In experiments on Lu1 O4 Ta1 (P2/c), the volume is 11.92 Å³/atom (diffraction). Calculations on orthorhombic Lu1 O4 Ta1 [Cmc21] with r²SCAN yield a V/N of 13.0 A^3/atom.
Calculations on monoclinic Bi2 F8 Hg1 [C2/m] with HSE06 yield a V/N of 16.6 A^3/atom.
With HSE06+D3(BJ), we obtain for trigonal Ga3 K3 S3 Se1 Te2 [P31m] a V/N of 26.6 A^3/atom.
Calculations on trigonal Ca2 In2 S5 [P-3m1] with r²SCAN+D3(BJ)-ATM yield a V/N of 25.0 A^3/atom.
With r²SCAN, we obtain for Ti3Ir2NiAl3 [P-62m] (+1.5% biaxial strain in the (0001) plane) a V/N of 15.0 A^3/atom.
Calculations on tetragonal Co1 Pd2 Sc3 [P4/mmm] with SevenNet-0 (machine-learned potential) yield a V/N of 17.2 A^3/atom.
Calculations on tetragonal Mg1 N2 Sn1 [I-42d] with LDA yield a V/N of 13.5 A^3/atom.
Calculations on orthorhombic B4 Ir4 La1 Lu1 N2 [Cmmm] with HISS yield a V/N of 12.2 A^3/atom.
With LDA, we obtain for Sn2GeSi [Pmm2] a V/N of 26.4 A^3/atom.
Calculations on tetragonal Ca1 N2 Pb1 [I-42d] with r²SCAN yield a V/N of 17.3 A^3/atom.
With HSEsol, we obtain for Li2GaAlO4 [I-4] a V/N of 10.2 A^3/atom.
With MACE-MPA-0 (machine-learned potential), we obtain for tetragonal Fe4 Hf1 Si3 [P4/mmm] a V/N of 11.5 A^3/atom.
Calculations on Al4P3As [P-4m2] (-1.6% uniaxial strain along [100]) with GFN1-xTB (tight binding) yield a V/N of 21.3 A^3/atom.
Calculations on tetragonal Rh1 Ti2 [I4/mmm] (biaxially strained by -2.4% in the (001) plane) with HSE06 yield a V/N of 14.7 A^3/atom.
Calculations on trigonal In2 N6 Sc3 Y1 [P3m1] with PBEsol yield a V/N of 12.1 A^3/atom.
With MACE-MPA-0 (machine-learned potential), we obtain for monoclinic ordered Cd0.5Hg0.25Zn0.25S0.75Se0.25 [Pm] a V/N of 25.7 A^3/atom.
With MS0, we obtain for rhombohedral Hf1 N2 Zn1 [R-3m] a V/N of 13.7 A^3/atom.
Calculations on orthorhombic Mo3 Nb1 [Immm] with HSE06 yield a V/N of 15.9 A^3/atom.
With r²SCAN, we obtain for Ti2NbGeSi5 [C2] a V/N of 14.5 A^3/atom.
Calculations on trigonal Al1 In2 P3 [P-3m1] (biaxially strained by -3% in the (0001) plane) with vdW-DF3-opt2 yield a V/N of 18.8 A^3/atom.
With LDA, we obtain for monoclinic ordered ZnS0.75Te0.25 [Cm] a V/N of 20.7 A^3/atom.
Calculations on HfIr2Cu [P4/mmm] with TPSS yield a V/N of 14.9 A^3/atom.
With HSE06, we obtain for RbBrF2 [R-3m] a V/N of 27.8 A^3/atom.
With LDA, we obtain for cubic Al1 Co1 Ir1 Zr1 [F-43m] a V/N of 14.4 A^3/atom.
With r²SCAN+rVV10, we obtain for tetragonal Ru1 Ti2 [P4/mmm] a V/N of 15.2 A^3/atom.
With HISS, we obtain for Ca2IrGaN [P4/mmm] a V/N of 19.0 A^3/atom.
With revTPSS, we obtain for cubic Ca2 Pd1 Pt1 [Fm-3m] a V/N of 20.7 A^3/atom.
With PBEsol, we obtain for triclinic As1 Br5 I1 In1 Na2 [P1] a V/N of 32.0 A^3/atom.
With r²SCAN+D3(BJ)-ATM, we obtain for CsLuO2 [P63/mmc] a V/N of 17.5 A^3/atom.
As measured, Cs1 Nd1 O2 (P63/mmc) at ambient pressure has a volume of 20.03 Å³/atom (diffraction). Calculations on rhombohedral Cs1 Nd1 O2 [R-3m] (under an applied pressure of 4 GPa) with HSE06 yield a V/N of 19.0 A^3/atom.
Calculations on InGaNSb [R3m] with PBEsol yield a V/N of 19.9 A^3/atom.
Calculations on tetragonal Hf1 Ru3 Zr2 [P4/mmm] (uniaxially strained by -1.5% along [001]) with HSE06 yield a V/N of 16.9 A^3/atom.